Simulation summary

1. K2VO2S (space group Cmcm): r²SCAN+rVV10 atomic volume 17.9 Å³/atom
2. tetragonal Ba<sub>2</sub>CrMn<sub>2</sub>P<sub>2</sub>O<sub>2</sub> (space group P4/mmm): r²SCAN atomic volume 18.6 Å³/atom
3. triclinic Ca<sub>5</sub>MgFe<sub>4</sub>(CO<sub>2</sub>)<sub>2</sub>(CO<sub>3</sub>)<sub>12</sub> (space group P-1): r²SCAN+U atomic volume 11.7 Å³/atom
4. cubic intermetallic TiCr<sub>2</sub>In (space group Fm-3m): r²SCAN atomic volume 16.7 Å³/atom
5. tetragonal NbO<sub>2</sub> (niobium oxide) (space group P-4): r²SCANh atomic volume 14.8 Å³/atom; vs expt.: NbO2 (I41/a): volume = 11.59 Å³/atom (diffraction)
6. rhombohedral LiZn<sub>2</sub>ScS<sub>4</sub> (lithium zinc scandium sulfide) (space group R-3m): r²SCAN atomic volume 19.0 Å³/atom
7. rhombohedral Ba<sub>2</sub>NiTe<sub>3</sub>O<sub>12</sub> (space group R-3m): r²SCAN+U atomic volume 14.4 Å³/atom
8. V3O4F2 (space group Pmn21): r²SCAN+U atomic volume 10.5 Å³/atom
9. LiFeGa4O8 (space group P2/m): r²SCAN+U atomic volume 10.2 Å³/atom
10. monoclinic Sr<sub>2</sub>Fe<sub>2</sub>As<sub>3</sub>P (space group Pm): r²SCAN atomic volume 21.8 Å³/atom
11. KCuCl2F (space group P-1): r²SCAN atomic volume 22.0 Å³/atom
12. orthorhombic WGaSi (tungsten gallium silicide) (space group Pbcm): r²SCAN atomic volume 15.8 Å³/atom
13. orthorhombic intermetallic BaNb<sub>2</sub>Ni (space group Cmce): r²SCAN atomic volume 29.0 Å³/atom
14. orthorhombic AgMnVSe<sub>4</sub> (silver manganese vanadium selenide) (space group Imma): r²SCAN+rVV10 atomic volume 21.6 Å³/atom
15. Nb7Ge (space group Cmcm): r²SCAN atomic volume 17.9 Å³/atom
16. triclinic Ca<sub>2</sub>La<sub>3</sub>Ge<sub>5</sub> (calcium lanthanum germanide) (space group P-1): r²SCAN atomic volume 26.6 Å³/atom
17. Fe16Al4Ge3O32 (space group P1): r²SCAN atomic volume 10.4 Å³/atom
18. monoclinic Cd<sub>7</sub>Cr<sub>22</sub>S<sub>40</sub> (cadmium chromium sulfide) (space group C2): r²SCAN atomic volume 19.1 Å³/atom
19. rhombohedral CuFeRh<sub>2</sub>O<sub>5</sub> (copper iron rhodium oxide) (space group R3m): r²SCAN+U atomic volume 11.3 Å³/atom
20. monoclinic CuTiS<sub>2</sub> (copper titanium sulfide) (space group C2/m): r²SCAN+rVV10 atomic volume 16.2 Å³/atom
21. tetragonal Li<sub>2</sub>Mn<sub>4</sub>GaGe (lithium manganese gallium germanide) (space group P4/mmm): r²SCAN atomic volume 14.2 Å³/atom
22. monoclinic Hf<sub>2</sub>SiO<sub>6</sub> (space group C2/c): r²SCAN atomic volume 10.4 Å³/atom
23. Co2SiB (space group P21): r²SCAN atomic volume 9.3 Å³/atom
24. tetragonal SrMg<sub>2</sub>In<sub>2</sub>N<sub>4</sub> (strontium magnesium indium nitride) (space group P4/m): r²SCAN atomic volume 14.8 Å³/atom